## 1T-TiSe2 (space group P-3m1, No. 164), 2D sheet, 2 layers
PBE+D3(BJ) results
energy of cleavage: 0.59 J/m^2

## AuCu2 (space group P-3m1), (11-20) surface, 4.1 Å film
DFT-LDA results
γ_surf: 1.67 J/m^2

## CuLi2S2 (space group P-4m2, No. 115), neutral S monovacancy, under -1.5% of biaxial strain in the (001) plane (on the ordered crystal's own axes), 30-atom cell
DFT (PBE) results
near-Fermi-level density of states (DOS, window half-width ≈ 0.4 eV): 0.431 states/eV per atom

## In3GaSe4 (space group P3m1), neutral Ga vacancy, 32-atom cell, from the pure elements
PBE+D3(BJ) results
ΔEf: 2.21 eV

## Hf3C2N (space group I4/mmm, No. 139), W incorporated on the Hf sublattice (next to 2 C and 4 N), 1 in 15
DFT (PBE) results
remark: doubtful: it includes the strain energy of another functional's geometry
ΔE_sub: 3.28 eV

## Sn2GeSeTe2 (space group P3m1, No. 156), (11-20) facet, 6.4 Å film
HSE06@PBE results
calculated Eg: 0.64 eV

## Zn2AsBr, S incorporated on the As sublattice in a sheet, 1 in 9
DFT (PBE) results
remark: doubtful
work function φ: 3.36 eV

## GaB3As4 (space group P-43m, No. 215)
DFT (PBEsol) results
theoretical density: 5.305 g/cm3
average nearest-neighbor distance: 2.150 Å
lattice parameter along the a axis: 5.010 Å
average nearest-neighbor distance around B (CN = 4): 2.127 Å

## Ta2O5 (space group C2/m, No. 12), (001) facet, 13.8 Å film
DFT (PBE) results
electron affinity χ: 4.18 eV
measured: Ta2O5 (phase not stated): electron affinity 3.3 eV

## In (space group P63/mmc, No. 194), (10-10) facet, 8.7 Å film
DFT (PBEsol) results
work function φ: 4.09 eV
measured: In (tetragonal, In type, I4/mmm): work function 4.08 eV

## WTaSi4 (space group C2/m, No. 12), (100) facet, 8.0 Å film
DFT (PBE) results
remark: doubtful: it includes the strain energy of another functional's geometry
γ_surf: 2.21 J/m^2

## ordered PbS0.5Se0.5 (space group R-3m, No. 166)
HSE06@PBE results
calculated smallest direct gap: 0.594 eV
measured: PbS0.5Se0.5 (alloy, Fm-3m): band gap 0.33 eV (300 K)

## Al4CuRu (space group P4/mmm, No. 123), neutral Al monovacancy, 24-atom cell, from the pure elements
PET-MAD-S 1.6 (machine-learned potential) results
ΔEf: 1.68 eV

## ilmenite-type LiNbO3 (space group R-3)
DFT (PBE) results
calculated Eg: 3.82 eV
measured: LiNbO3 (trigonal, R3c): band gap 4.2 eV (single crystal)

## ordered Si0.5Sn0.375Ge0.125 (space group P-43m, No. 215)
DFT (PBE) results
E_form: 0.14 eV/atom

## Ga4Te2SeS (space group P3m1, No. 156)
DFT (r2SCAN) results
remark: doubtful: it includes the strain energy of another functional's geometry
E_form: -0.52 eV/atom

## fluorite-type PtAl2 (space group Fm-3m), (110) surface, 6.3 Å film
DFT (PBEsol) results
average nearest-neighbor distance: 2.509 Å
extent of the slab's atomic coordinates along the surface normal: 4.023 Å
shortest interatomic distance d_min: 2.495 Å

## CdScMgSr (space group P4mm, No. 99)
SevenNet-l3i5 (machine-learned potential) results
modulus of rigidity (Hill average): 14.22 GPa
Hill-averaged Young's modulus: 37.54 GPa
c11: 42.95 GPa
c12: 31.54 GPa
c13: 28.15 GPa
c33: 50.40 GPa

## MoW2Si6 (space group Fmmm, No. 69)
DFT (PBE) results
cell volume per atom: 13.6 Å^3/atom

## ThSbTe (space group P4/nmm, No. 129)
DFT (r2SCAN) results
E_form: -1.22 eV/atom

## cubic ReK2Cl6
AM05 results
remark: not the ground state
magnetization M: 0.33 Bohr magnetons per atom

## Hf2CN (space group Pm, No. 6), vanadium incorporated on the Hf sublattice (site 1 of 6), 16.7% V
DFT (r2SCAN) results
lattice parameter along the a axis: 5.537 Å
b lattice parameter: 3.214 Å
c-axis lattice parameter: 7.794 Å
mean dopant-site bond length (CN = 6): 2.254 Å
volume change per atom: -3.550 %

## Al2InScN4 (space group Imma, No. 74)
DFT (PBEsol) results
calculated smallest direct gap: 1.850 eV

## Mn3Ir (space group P63/mmc), (0001) surface, 6.1 Å film
DFT (PBE) results
remark: doubtful
γ_surf: 2.79 J/m^2

## Lu2S3 (space group R-3c), (0001) surface, 12.0 Å film
AM05 results
electron affinity χ: 4.70 eV

## Al4As3Sb (space group R3m)
PET-MAD-S 1.6+D3(BJ) (machine-learned potential) results
bulk modulus K: 65 GPa

## LiO (space group P-62m, No. 189), neutral Li monovacancy (site 2 of 2), 36-atom cell, Li-rich
DFT (PBE) results
remark: doubtful: it includes the strain energy of another functional's geometry
ΔEf: 3.09 eV

## AlInSc2O6 (space group R3, No. 146), Er incorporated on the Sc sublattice (site 2 of 2), 1 in 8
DFT (PBEsol) results
lattice parameter along the a axis: 5.250 Å
c-axis lattice parameter: 14.02 Å
mean dopant-site bond length (CN = 6): 2.237 Å
volume change per atom: 1.142 %

## ordered AlAs0.5Sb0.5 (space group R3m, No. 160), Sn incorporated on the Sb sublattice, 1 in 7
DFT-LDA results
calculated largest eigenvalue gap in the neighborhood of the Fermi level: 0.356 eV
calculated HOMO-LUMO gap: 0.000 eV

## LiIn (space group Pm-3m), neutral Li-on-In antisite, 32-atom cell
SCAN results
near-Fermi-level density of states (DOS, window half-width ≈ 0.4 eV): 0.298 states/eV per atom

## ordered Ge0.5Si2.5N4 (space group Pm, No. 6), Bi incorporated on the Si sublattice (site 2 of 5), 1 in 10
DFT (PBEsol) results
remark: doubtful
c-axis lattice parameter: 7.710 Å

## Al2InN3 (space group P3m1, No. 156), (11-20) facet, 4.9 Å film
DFT (r2SCAN) results
electron affinity χ: 4.00 eV